Mg2TcB6F24 (R-3) / r2SCAN+rVV10 / density 2.89 g/cm³ / energy above competing phases 32 meV/atom / cohesive energy 5.19 eV/atom
Ta2Hf4La3RbTe2O24 (P-3) / r2SCAN meta-GGA / theoretical band gap 3.82 eV
Pt2Zn (P-3m1) / r2SCAN meta-GGA / shear modulus 71 GPa / Young's modulus 193 GPa
InCs3Sb2 (Ibam) / r2SCAN+rVV10 / theoretical band gap 0.92 eV
rutile TiO2, (110) facet / r2SCAN meta-GGA / surface energy 0.79 J/m2; vs experiment: TiO2 (rutile, P42/mnm): mean surface energy = 2.2 J/m² (anhydrous surface)
IrPTe (P2_13) / r2SCAN+rVV10 / density 10.54 g/cm³ / cohesive energy 5.14 eV/atom
GaZn3S4Cl (I-4) / HSE06 hybrid DFT / theoretical least direct gap 3.15 eV
Zn6As3Br2Cl (Pbam) / HSE06 hybrid DFT / theoretical band gap 2.49 eV
MnP-type VS, non-spin-polarized / r2SCAN meta-GGA / volume 13.5 Å³/atom; vs experiment: VS (Pnma): volume = 14.11 Å³/atom (diffraction)
In3Au2Na (Cmcm) / r2SCAN meta-GGA / shear modulus 13 GPa / Young's modulus 36 GPa
Ti3Ir2SnO (Fd-3m) / r2SCAN meta-GGA / bulk modulus 206 GPa
Cu4LaP3 (P4/nmm) / r2SCAN meta-GGA / formation energy -0.56 eV/atom
GdBi11O30CS5 (P1), (10-1) facet / r2SCAN meta-GGA (remark: may be polar) / surface energy 0.57 J/m2
KHf4Cu2Si4P2Se2F (I4/mmm) / r2SCAN+rVV10 / mean surface energy of the equilibrium shape 0.34 J/m² / share of the equilibrium shape on its main form of face 83 % / flatness of the equilibrium shape 10.37 / elongation of the equilibrium shape 1 / sphericity of the equilibrium shape 0.44
YO (R-3m) / r2SCAN+rVV10 / density 4.86 g/cm³ / energy above competing phases 86 meV/atom / cohesive energy 6.78 eV/atom / states at Fermi level 0.18 per eV per atom
AlSb (P42/mnm) / r2SCAN meta-GGA / formation energy -0.19 eV/atom; vs experiment: AlSb (sphalerite, F-43m): formation enthalpy = -12.44 kcal/mol (298 K, extrapolated from 800 K with constant ΔCp, solid-electrolyte emf)
Ru2Zr3FeTe3 (Imm2) / r2SCAN+rVV10 / density 8.50 g/cm³ / energy above competing phases 96 meV/atom / cohesive energy 5.56 eV/atom
GeSi8C9 (P3m1) / HSE06+D3 / density 3.66 g/cm³
ordered ZnSe0.5S0.5 (P-4m2), (112) facet / r2SCAN+rVV10 / surface energy 0.61 J/m2
ZnSrSi (P6_3/mmc), (10-12) facet / r2SCAN meta-GGA / surface energy 0.93 J/m2
RbTa2S4 (Pmmn) / r2SCAN meta-GGA / shear modulus 29 GPa / Young's modulus 73 GPa
MoTeSe (Pnnm) / HSE06 hybrid DFT / theoretical least direct gap 1.51 eV / theoretical band gap with spin-orbit coupling 1.38 eV
NiFeB (Fmmm) / r2SCAN meta-GGA / formation energy -0.21 eV/atom
Hf15SnO10N14 (P1) / r2SCAN meta-GGA / formation energy -2.46 eV/atom
Nb2BaO6 (P4) / r2SCAN meta-GGA / formation energy -3.10 eV/atom
Ga11AuBi12O48 (C2/m) / HSE06 hybrid DFT (remark: the magnetic order is undecided) / net magnetic moment 0.01 μB/atom
CuGeO3 (P2_1/m) / r2SCAN+U+rVV10 / theoretical band gap 2.28 eV; vs experiment: CuGeO3 (Pmma): optical gap = 3.5 eV (roughly, at an unstated temperature, from the absorption edge)
KBaBiWO6 (R3) / DD-r2SCANH with spin-orbit coupling / theoretical band gap 3.22 eV
NdGeSbO6 (P312) / r2SCAN meta-GGA / density 6.21 g/cm³ / energy above competing phases -24 meV/atom
Mo3La2O12 (C2/c) / r2SCAN+U / formation energy -2.64 eV/atom; vs experiment: formation enthalpy = -4324 kJ/mol (monoclinic)
Ba3Te2O9 (R-3c) / HSE06 hybrid DFT / net magnetic moment 0.00 μB/atom
ordered Ge0.5Si0.5Se2 (P-42m), orbitals: Ge Se Si / r2SCAN+rVV10 / share of Si p at the top of a free layer's filled states 0.00 % / share of Ge s at the bottom of a free layer's empty states 33 % / share of Ge p at the bottom of a free layer's empty states 0.00 % / share of Se s at the bottom of a free layer's empty states 4 % / share of Se p at the bottom of a free layer's empty states 54 % / share of Si s at the bottom of a free layer's empty states 1 %